Task: estimate the r²SCAN result for the (100) surface plane of copper(II) metavanadate (CuV2O6) (P2_1/c).
Answer: surface energy γ 0.7 J m⁻²

Task: estimate the r²SCAN result for PdAg3 (Cmmm).
Answer: net magnetic moment μ 0.0 μB per atom

Q: What does r²SCAN give for LuIn3 (Pm-3m)?
A: The mean atomic volume is 24 A^3/atom.
In experiments on it, the volume is 23.59 Å³/atom (diffraction).

Task: estimate the r2SCAN+rVV10 result for FeB-type thorium monosilicide.
Answer: net magnetic moment μ 0.0 μB per atom

Task: estimate the r2SCAN+rVV10 result for MnIn15Te7Se16Cl (Cm).
Answer: ΔHf -0.6 eV/atom

Task: estimate the HSE06 result for Ca2Cd2As2S (R-3m).
Answer: theoretical E_gap 1.8 eV

Task: estimate the r²SCAN result for Ta8N13 (Pm).
Answer: ΔHf -1.2 eV/atom

Task: estimate the r2SCAN+D4 result for Ga8Si48Te7 (R3m).
Answer: mean atomic volume 22 A^3/atom

Task: estimate the r²SCAN result for stishovite (silicon dioxide).
Answer: bulk modulus K 310 GPa
Experiment gives it a bulk modulus of 314 GPa (stishovite).

Q: What does HSE06 give for Bi6Zn2Te4Se2S5 (P-3m1)?
A: The theoretical E_gap is 1.0 eV.

Q: What does HSE06 give for Cu2InAlSe4 (I-4)?
A: The ΔHf is -0.7 eV/atom.

Task: estimate the the study of a defect (r2SCAN, against HSE06's band edges) result for an oxygen vacancy defect in Bi7Ta3O18 (P1).
Answer: O vacancy formation energy under O-poor conditions with the Fermi level at mid-gap 0.23 eV

Q: What does r2SCAN+rVV10 give for alpha-cadmium indium selenide?
A: The net magnetic moment μ is 0.0 μB per atom.

Q: What does r²SCAN give for the (001) surface of Ti2TcAl (Cmcm)?
A: The surface energy γ is 2.5 J m⁻².

Q: What does r²SCAN give for a (201)-oriented RuSO4 surface (Cmcm) (remark: may be polar)?
A: The surface energy γ is 0.5 J m⁻².

Task: estimate the r²SCAN result for the (21-31) surface of Ta8Ir8Cu3Ga3Sn5 (R3m) (remark: may be polar).
Answer: surface energy γ 2.1 J m⁻²

Q: What does HSEsol give for Ca3HgO2(O2)2 (C2)?
A: The mean atomic volume is 14 A^3/atom.

Q: What does PBEsol give for La4IrCd6Sn6 (Im-3m)?
A: The net magnetic moment μ is 0.0 μB per atom.

Task: estimate the r²SCAN result for a (210)-oriented Sc2OsGa surface (Fm-3m).
Answer: work function 3.7 eV

Q: What does r²SCAN give for Hf3Ru2Ga2 (I4/mmm)?
A: The mean atomic volume is 17 A^3/atom.

Q: What does r²SCAN give for BaSrSiO4 (Pnma)?
A: The ΔHf is -3.3 eV/atom.

Task: estimate the HSE06 result for AgCu2AsS4 (Pmn2_1).
Answer: net magnetic moment μ 0.0 μB per atom

Q: What does rev-vdW-DF2 give for Y3C4I2 (Cmc21)?
A: The density is 5.10 g/cm³, the energy above the lowest-energy combination of other phases is 39 meV per atom and the electronic density of states at the Fermi level N(EF) is 0.22 per eV per atom.

Q: What does r2SCAN+rVV10 give for Cd2In2Te5 (P21)?
A: The net magnetic moment μ is 0.0 μB per atom.

Task: estimate the r²SCAN result for LiPbGaF6 (P-31c).
Answer: theoretical E_gap 5.5 eV

Task: estimate the r²SCAN result for Hf2BN (P6_3/mmc).
Answer: net magnetic moment μ 0.0 μB per atom

Task: estimate the r²SCAN result for a (0001)-oriented MoAu2B4 surface (P-3m1).
Answer: surface energy γ 1.7 J m⁻²

Q: What does RPBE give for a (10-10)-oriented Na3PtAg2Sn3 surface (P-62m) (slab: large) (remark: relaxed again to a volume 8% larger than its try's)?
A: The RPBE adsorption energy of H is 0.05 eV, the CH3 adsorption energy (RPBE) is 1.01 eV and the RPBE ΔΔE_ads (H − CH3) is -0.95 eV.

Task: estimate the r²SCAN result for MgHfN2 (I4_1/amd).
Answer: shear modulus of elasticity 158 GPa and Young's modulus of elasticity 377 GPa

Task: estimate the derived from HSE06, and from the study of self-trapping (r2SCAN, with the carrier's self-interaction removed), with any spin-orbit correction result for Na2Ca(O2)2 (I-42d).
Answer: theoretical band gap (including any spin-orbit correction) minus the self-trapped hole level depth 1.66 eV

Q: What does HSE06 give for PdHf7O16 (C2/c)?
A: The theoretical Eg^SOC is 3.39 eV.

Q: What does r²SCAN give for AlTaN2 (P63mc)?
A: The net magnetic moment μ is 0.0 μB per atom.